Computed values

HSE06 run on Cd2SeTe (space group P3m1), +3% biaxial strain in the (11-20) plane, other dimensions held finished: computed band-gap energy = 0.81 eV
PET-OMAD-S (machine-learned potential) run on AuAg2Bi4 (space group C2/m, #12), on the lattice of AuAg2Sn4 finished: bulk elastic modulus = 121 GPa
EAM (force field) run on TaPt2 (space group Fd-3m) (remark: without LO-TO splitting) finished: ω_max(Γ) = 209 1/cm
PBEsol run on Hg2SiTe4 (space group I-42m, #121) finished: ΔH_f = -0.09 eV per atom
PET-OMat-S (machine-learned potential) run on Ga4NP2As (space group Cm, #8), -1.5% uniaxial strain along [001] finished: ΔE vs. the undeformed cell = 1.901 meV per atom, axial stress under uniaxial loading (tensile positive) = -2.078 GPa
r2SCAN+D3(BJ) run on Sb4As2TeS3 (space group Cm), -0.8% uniaxial strain along [010] finished: ΔE vs. the undeformed cell = 0.361 meV per atom, axial stress under uniaxial loading (tensile positive) = -0.549 GPa
PBEsol run on AgNaIn2Te4 (space group I-42m) finished: volume per atom = 35.1 Å^3/atom
r2SCAN run on Ni3Ag6InSb (space group Cm, #8), +1% uniaxial strain along [010], other dimensions held finished: computed band-gap energy = 0.00 eV
HSE06 run on PoCl2 (space group P4/mmm), started as Pmmm finished: computed band-gap energy = 0.00 eV
HSE06 run on RbMgLiTe2 (space group I-4m2, #119) finished: volume per atom = 32.3 Å^3/atom
M06-SX run on ordered Mg0.25Hg0.75S (space group R3m, #160) finished: computed minimum direct energy gap = 1.097 eV
rSCAN run on PdCuAsO (space group P4/nmm, #129), +1.5% biaxial strain in the (001) plane finished: near-Fermi-level density of states (DOS, window half-width ≈ 0.2 eV) = 0.522 states/eV per atom
PBEsol run on scandium niobate (ScNbO4) (space group I4_1/a, #88) finished: energy relative to the P-4m2 phase = -87.35 meV per atom
r2SCAN run on TiCrPd4 (space group C2/m, #12) (remark: not the ground state; doubtful) finished: volume per atom = 14.9 Å^3/atom
r2SCAN run on AuGe4P2 (space group C2/m, #12) finished: D_calc = 6.561 g/cm³, ⟨d_NN⟩ = 2.408 Å, a-axis lattice constant = 13.53 Å, unit cell dimension b = 3.538 Å, c-axis lattice parameter = 6.267 Å, angle between the a and c axes of the conventional cell = 112.0 deg
r2SCAN+D3(BJ)-ATM run on C2N2S (space group Pbca, #61), +2% biaxial strain in the (100) plane finished: computed minimum direct energy gap = 4.050 eV
SevenNet-0 (machine-learned potential) run on K2UF6 (space group P-62m) (remark: without LO-TO splitting) finished: ω_max(Γ) = 420 1/cm
r2SCAN+rVV10 run on Zr2HfSn2Se10 (space group P3m1, #156) finished: D_calc = 5.931 g/cm³, ⟨d_NN⟩ = 2.696 Å, a-axis lattice constant = 3.797 Å, c-axis lattice parameter = 31.12 Å, average distance from the Hf site to its 6 nearest neighbors = 2.677 Å
r2SCAN run on Ti2CuAl (space group Pmmm, #47), at 4 GPa finished: near-Fermi-level density of states (DOS, window half-width ≈ 0.2 eV) = 0.756 states/eV per atom
PBEsol run on ZrCr6Ge6 (space group P6/mmm) finished: near-Fermi-level density of states (DOS, window half-width ≈ 0.4 eV) = 0.840 states/eV per atom
BEEF-vdW run on BaSiSb2O8 (space group C2/m, #12) (remark: doubtful) finished: directionally averaged hole effective mass (harmonic mean) = 2.586 m₀
r2SCAN run on BaSr2Hg4 (space group Immm, #71) finished: a-axis lattice constant = 4.313 Å, unit cell dimension b = 5.033 Å, c-axis lattice parameter = 21.32 Å, D_calc = 8.003 g/cm³, ⟨d_NN⟩ = 3.172 Å, minimum first-shell coordination distance d_min of Ba = 3.621 Å
PBEsol+U run on α-manganese sulfate, -3.6% biaxial strain in the (001) plane finished: maximum site-projected spin moment = 4.699 μB; vs expt.: unstrained MnSO4 (Cmcm): ordered moment = 4.8 μB (for Mn, 4.2 K, neutron powder diffraction)
TM run on CrIr2Ge (space group Fm-3m) finished: magnetization M = 1.00 μB per atom